Task: estimate the PET-MAD-S 1.6 (machine-learned potential) result for CsO (Immm).
Answer: volume 26.3 Å³ per atom
Measurements on CsO (Immm) find a volume of 26.11 Å³/atom (diffraction).

Q: What does r2SCAN+rVV10 give for Pb$_{3}$Ge$_{2}$Se$_{5}$ (R$\bar{3}$m)?
A: The volume is 26.0 Å³ per atom.

Q: What does PBEsol give for AuInS$_{3}$ (Cc) (+0.75% biaxial strain in the (001) plane)?
A: The volume is 23.4 Å³ per atom.

Task: estimate the GFN1-xTB (tight binding) result for Ga2AlAs3 (Imm2).
Answer: volume 23.2 Å³ per atom